With DFT-PBEsol, we obtain for L12 ZrPt3 a length of lattice vector a of 3.992 Å, a D_calc of 17.65 g/cm3 and an average nearest-neighbour interatomic distance of 2.823 Å. In experiments on it, a = 3.99 Å. Calculations on W2SO5 (space group P4mm) (+1% biaxial strain in the (110) plane) with DFT-HSE06 yield a length of lattice vector a of 5.193 Å, a D_calc of 5.090 g/cm3, an average nearest-neighbour interatomic distance of 1.865 Å, a maximum first-shell W–neighbour separation r_max of 2.102 Å and an out-of-plane strain normal to (110) of 0.097 %. With DFT-PBEsol, we obtain for TaPt2 (space group Cmcm) (-1.5% uniaxial strain along [100]) a length of lattice vector a of 8.265 Å, a lattice parameter b of 4.821 Å, a lattice parameter c of 4.745 Å, a D_calc of 20.06 g/cm3, an average nearest-neighbour interatomic distance of 2.705 Å and a shortest center-to-vertex distance in the Pt coordination polyhedron of 2.703 Å. Measurements on TaPt2 (Cmcm) find a = 8.403, b = 4.785, c = 4.744 Å (diffraction, on the paper's own axes). With DFT-r2SCAN, we obtain for NbZnPt2 (space group P4/mmm) a length of lattice vector a of 3.966 Å, a lattice parameter c of 3.939 Å, a D_calc of 14.70 g/cm3 and an average nearest-neighbour interatomic distance of 2.795 Å. With DFT-HSE06, we obtain for orthorhombic tridymite (SiO2) (space group C222_1) a length of lattice vector a of 5.029 Å, a lattice parameter b of 8.853 Å, a lattice parameter c of 8.353 Å, a D_calc of 2.146 g/cm3, an average nearest-neighbour interatomic distance of 1.605 Å and a shortest center-to-vertex distance in the O coordination polyhedron of 1.602 Å. Measurements on it find a = 5.034, b = 8.755, c = 8.212 Å (diffraction, on the paper's own axes) and a density of 2.26 g/cm³ (α-tridymite, natural mineral). Calculations on LaHgHfAs3 (space group P2_1/m) with DFT-r2SCAN yield a length of lattice vector a of 7.848 Å, a lattice parameter b of 3.972 Å, a lattice parameter c of 9.329 Å, a D_calc of 8.735 g/cm3, an average nearest-neighbour interatomic distance of 2.734 Å and a β (conventional cell) of 103.8 °. Calculations on Ru2RhNiAl4 (space group Pmm2) (-3% uniaxial strain along [100]) with DFT-r2SCAN yield a length of lattice vector a of 2.919 Å, a lattice parameter b of 4.170 Å, a lattice parameter c of 8.362 Å, a D_calc of 7.695 g/cm3, an average nearest-neighbour interatomic distance of 2.512 Å and a shortest center-to-vertex distance in the Rh coordination polyhedron of 2.498 Å. With DFT-HSE06, we obtain for Cs2Al2As2S (space group C2/m) a length of lattice vector a of 13.31 Å, a lattice parameter b of 4.090 Å, a lattice parameter c of 8.860 Å, a D_calc of 3.997 g/cm3, an average nearest-neighbour interatomic distance of 2.671 Å and a β (conventional cell) of 120.2 °. Calculations on B2 VRu (space group Pm-3m) with DFT-r2SCAN yield a length of lattice vector a of 2.986 Å, a D_calc of 9.479 g/cm3 and an average nearest-neighbour interatomic distance of 2.586 Å. In experiments on it, a = 3 Å (diffraction). Calculations on Si3Se4 (space group Pbam) with DFT-r2SCAN yield a length of lattice vector a of 8.225 Å, a lattice parameter b of 11.07 Å, a lattice parameter c of 3.567 Å, a D_calc of 4.090 g/cm3, an average nearest-neighbour interatomic distance of 2.437 Å and a shortest center-to-vertex distance in the Si coordination polyhedron of 2.415 Å. With DFT-PBEsol, we obtain for KSmSe2 (space group R-3m) (at 1.5 GPa) a length of lattice vector a of 4.217 Å, a lattice parameter c of 22.11 Å, a D_calc of 5.084 g/cm3, an average nearest-neighbour interatomic distance of 2.974 Å, a shortest center-to-vertex distance in the Sm coordination polyhedron of 2.887 Å and a maximum first-shell Sm–neighbour separation r_max of 2.887 Å. With DFT-r2SCAN, we obtain for Cs2SrF4 (space group I4/mmm) (-1% biaxial strain in the (001) plane) a length of lattice vector a of 4.687 Å, a lattice parameter c of 15.03 Å, a D_calc of 4.319 g/cm3, an average nearest-neighbour interatomic distance of 2.512 Å, a shortest center-to-vertex distance in the Cs coordination polyhedron of 2.870 Å and a maximum first-shell Cs–neighbour separation r_max of 2.870 Å.